First-principles data

When Ni2V4O9 (nickel vanadium oxide) (C2/c, no. 15) is calculated with r²SCAN+U+rVV10, the volume is 9.9 A^3/atom.
We ran r2SCAN on BeCdSi2P4 (I-42m) and found that its volume is 18.7 A^3/atom.
When oP10-chromium tetraboride is calculated with r2SCAN, the volume is 7.3 A^3/atom. When CrB4 (Immm) is measured, the volume is 7.45 Å³/atom (diffraction).
When Nb7S8 (niobium sulfide) (P3m1, no. 156) is calculated with r2SCAN, the volume is 16.9 A^3/atom.